Calculated properties

compound  space group  case  theory  result  experiment
hexagonal WGe  P6̄m2  -  r2SCAN meta-GGA  room-temperature resistivity 13.8 μΩ cm  -
FeAs2  Pnnm  at 20 GPa  rev-vdW-DF2  calculated minimum vertical band gap 0.608 eV  -
cubic GaAlAu  F4̄3m  (1,1) superlattice  PET-OMAD-S (machine-learned potential)  bulk modulus B0 95 GPa  -
hexagonal InCu₂Ag  P6̄m2  -  GGA-PBEsol  enthalpy of formation 0.22 eV/atom  -
cubic K  Im3̄m  2 GPa  r2SCAN meta-GGA  room-temperature resistivity 2.3 μΩ cm  K (Im-3m) at ambient pressure: resistivity 7.19 μΩ cm (293 K)
orthorhombic Al₃Cu  Cmmm  -  GGA-PBEsol  atomic volume 14.7 Å3/atom  -
cubic AuNb₃  Pm3̄n  -  GGA-PBEsol  atomic volume 17.3 Å3/atom  volume 17.66 Å³/atom (diffraction)
beta-ZrNCl  -  6 GPa  PBE+D3(BJ)  lowest optical phonon frequency at Γ (imaginary shown as negative) 136.5 cm^-1; average lattice thermal conductivity at 300 K 15.44 W/(m K); κph(300 K) perpendicular to the c axis 20.62 W/(m K); κL along the c axis at 300 K 5.074 W/(m K); average lattice thermal conductivity of the isotopically pure crystal at 300 K 16.57 W/(m K)  -